Task: estimate the AMSET (on r²SCAN's bands) result for Cs2GeI2Cl4 (I4/mmm, no. 139).
Answer: electron drift mobility in the photodiode 11.5 cm² V⁻¹ s⁻¹ and μ_p in the photodiode 3.1 cm² V⁻¹ s⁻¹

Task: estimate the r2SCAN meta-GGA result for the (10-12) surface of HoPt4B (P6/mmm).
Answer: surface energy per unit area 1.6 J/m²

Q: What does r²SCAN, for the best-conducting or the mean polarisation give for GaTb (Cmcm, no. 63) (remark: above a zero of ε1 at 2.00 eV that is too damped to count)?
A: The lowest plasmon energy ħω_p (highest-conductivity or averaged polarization) is 13.49 eV.

Task: estimate the r²SCAN+rVV10 result for Cs2HgTe2 (I4/mmm).
Answer: cell volume per atom 55 A^3/atom

Q: What does Boltzmann equation in r²SCAN+rVV10 give for SnAg3Te3 (R-3, no. 148) (temperature: 300)?
A: The r2SCAN+vdW average phonon linewidth-to-frequency ratio at room temperature is 23.5 %.

Q: What does Boltzmann equation in r²SCAN+U give for Bi2FeGaO6 (P1) (temperature: 300)?
A: The mean relative phonon linewidth at room temperature (r2SCAN+U) is 10.0 %.

Q: What does Boltzmann equation in the hybrid HSE06 give for SnHgAg2Te4 (I-4, no. 82) (temperature: 300)?
A: The orientationally averaged κ_ph at room temperature from the BTE with HSE06 force constants is 1.07 W/(m K), the lowest directional lattice thermal conductivity at room temperature from the Boltzmann transport equation with HSE06 is 1.06 W/(m K), the κ_L,max/κ_L,min at room temperature (HSE06, BTE) is 1.05, the HSE06 mean relative line width of the phonon modes at room temperature from the Peierls-Boltzmann equation is 6.12 % and the coherence (tunnelling) conductivity normalised to total κ_L at room temperature (HSE06 + BTE) is 7.17 %.

Task: estimate the r²SCAN, of the electrons alone, at long wavelengths result for CdMoTeO6 (P-421m).
Answer: optical anisotropy Δn 0.229 and n 2.112
Experimentally, it has a size of the birefringence of 0.2219 (at 1546.7 nm, optically negative, ordinary less extraordinary index).

Task: estimate the r2SCAN meta-GGA result for CuNiSc (Pnma, no. 62).
Answer: current spin polarization P (majority minus minority) 0.00 %, lowest plasma frequency ω_p along any direction 3.11 eV, highest Drude plasma frequency along any direction 4.76 eV, ρ × λ 13.0 10⁻¹⁶ Ω m², best-axis ρλ product 9.5 10⁻¹⁶ Ω m² and highest ρλ among the transport axes 19.3 10⁻¹⁶ Ω m²

Task: estimate the Meep, on r²SCAN result for Cu2MgSi (Fm-3m, no. 225).
Answer: WGP extinction ratio at 365 nm 29.3 dB and transmission of the wire grid at 365 nm 75 %

Task: estimate the Meep, on r²SCAN with the gap of HSE06 result for Cr2F5 (C2/c).
Answer: WGP extinction ratio at 365 nm 1.7 dB and transmission of the wire grid at 365 nm 86 %

Task: estimate the Boltzmann equation in r²SCAN+rVV10, with S's mass set to 79 result for BaCu2GeS4 (P3121) (temperature: 300, mass of: S, mass: 79.0).
Answer: r2SCAN Boltzmann-transport lattice thermal conductivity κ_lat at room temperature, averaged over x, y and z, with the mass of one element artificially changed 1.80 W/(m K), r2SCAN Boltzmann-transport lattice thermal conductivity κ_l along the best-conducting direction at room temperature after mass substitution on one element 1.81 W/(m K), lattice thermal conductivity along the least conductive direction at room temperature (BTE, r2SCAN, one element's atomic mass modified) 1.77 W/(m K), ratio of κ_ph along the most conductive direction to that along the least conductive at room temperature with one element assigned a different mass (Boltzmann transport, r²SCAN meta-GGA) 1.02, r2SCAN BTE isotope-pure κ_ph at room temperature, averaged over directions, with one element assigned a different mass 1.80 W/(m K) and mean fractional linewidth ⟨Γ/ω⟩ at room temperature from the phonon BTE (r2SCAN, one element assigned a different mass) 3.20 %

Q: What does r2SCAN meta-GGA give for the (111) surface of Sc2Zr2O7 (C2/m)?
A: The ionization potential is 6.3 eV.

Q: What does GGA-PBEsol give for Nb25Ba4O40 (P2/m, no. 10) (wavelength: 633, thickness: 10)?
A: The CIE 1976 colour parameter b* is 8, the CIELAB chroma C*_ab is 9, the flat-surface solar absorptance is 63 %, the visible light transmittance of a film 10 nm thick is 38 %, the photon-energy span of the hyperbolic band is 0.00 eV and the 633 nm reflectivity contrast between light polarizations is 16 points.

Task: estimate the anisotropic Eliashberg theory in r²SCAN result for MgZn2-type Ru2Sc.
Answer: superconducting transition temperature from anisotropic Eliashberg theory in r2SCAN, including any correction for spin-orbit coupling 8.9 K

Q: What does an optimally tuned hybrid (PBE-based) give for InCuTe2 (I-42d, no. 122)?
A: The tuned short-range exact-exchange mixing parameter is 28.9 % and the spread of the Wannier function used for tuning is 7.91 Å².

Task: estimate the r2SCAN meta-GGA result for the (0001) surface of Sr3Ta6Si4O26 (P-62m).
Answer: surface energy per unit area 0.9 J/m²

Q: What does GGA-PBEsol give for the (211) surface of Ta4Ba3O12 (Im-3m, no. 229)?
A: The surface energy per unit area is 1.4 J/m².

Q: What does r²SCAN+rVV10 give for Bi5S7 (C2/m)?
A: The current spin polarization P (majority minus minority) is 0.00 %, the rms Fermi velocity is 4.52 10⁵ m/s, the lowest plasma frequency ω_p along any direction is 1.20 eV, the ρ × λ is 36.5 10⁻¹⁶ Ω m², the best-axis ρλ product is 24.6 10⁻¹⁶ Ω m² and the highest ρλ among the transport axes is 110.9 10⁻¹⁶ Ω m².

Task: estimate the DD-r²SCANH with spin-orbit coupling result for orthorhombic HfSrO3 (Pnma, no. 62).
Answer: E_g^dir − E_g (DD-r2SCANH) 0.00 eV

Task: estimate the HSE06, intrinsic part, bands filled at 300 K result for Ba2As (I4/mmm, no. 139) (remark: without its moments, two meshes differ by 11).
Answer: HSE06 spin Hall conductivity with spin polarization parallel to the spin current 7 ħ/e S/cm

Task: estimate the r2SCAN meta-GGA result for the (101) surface of ordered BeSiAs1.5P0.5 (C2, no. 5).
Answer: surface energy per unit area 1.1 J/m²

Task: estimate the DFT (HSE06) result for tetragonal spinel Cr2CuO4 (start: HSE06).
Answer: bandgap of the HSE06 calculation used as input to G0W0 2.12 eV

Q: What does r2SCAN meta-GGA give for the (011) surface of HfRb2O3 (Pnma, no. 62)?
A: The surface energy per unit area is 0.4 J/m².